{"compound": "ZrSSe", "system": "two-dimensional (2D) nanosheet, -1.5% in-plane biaxial strain", "method": "WC", "average electron effective mass [m_0]": 0.35}
{"compound": "beta-LaSc3B4O12", "space_group": "R32", "method": "revTPSS", "remark": "doubtful", "average electron effective mass [m_0]": 4.33}
{"compound": "ordered Cd0.5Zn0.5Cl2", "system": "two-dimensional (2D) nanosheet, +3.6% in-plane biaxial strain", "method": "DFT (PBE)", "average electron effective mass [m_0]": 0.46}
{"compound": "YTaO4", "space_group": "P-4m2", "method": "DFT (PBE)", "remark": "doubtful", "average electron effective mass [m_0]": 0.70}
{"compound": "rock-salt BaO", "space_group": "Fm-3m, No. 225", "system": "at 2 GPa", "method": "revTPSS", "average electron effective mass [m_0]": 0.46, "lab value": "BaO (phase not stated) at ambient pressure: electron mass = 0.59 m_e (600 K, Hall mobility)"}
{"compound": "NaPSe2", "space_group": "C2/m, No. 12", "method": "DFT (r2SCAN)", "remark": "doubtful", "average electron effective mass [m_0]": 0.48}
{"compound": "Hf2ZrSiO8", "space_group": "Cm, No. 8", "system": "at 2.5 GPa", "method": "DFT (PBE)", "remark": "doubtful", "average electron effective mass [m_0]": 3.14}
{"compound": "PbZn3Te4", "space_group": "P3m1, No. 156", "method": "DFT (PBEsol)", "average electron effective mass [m_0]": 0.52}
{"compound": "open-framework Si (Si24)", "space_group": "Cmcm", "method": "SCC-DFTB (tight binding)", "average electron effective mass [m_0]": 0.40, "lab value": "Si (phase not stated): electron mass = 0.19 m_e (light electrons (smaller of two masses))"}
{"compound": "Pb2Zn2SeSTe2", "space_group": "P3m1", "method": "DFT (PBEsol)", "average electron effective mass [m_0]": 0.31}
{"compound": "tausonite (SrTiO3)", "system": "uniaxial strain ∥ [111]: -1.5%", "method": "rSCAN", "average electron effective mass [m_0]": 0.61, "lab value": "SrTiO3 (Pm-3m): electron mass = 1.8 mₑ (roughly, a density-of-states mass, at light doping, below 9 K, from the electronic specific heat, on Nb-doped single crystals)"}
{"compound": "K2PtC2", "space_group": "P-3m1", "system": "+1.8% shear strain between [11-20] and [1-100]", "method": "SCAN", "remark": "doubtful", "average electron effective mass [m_0]": 0.22}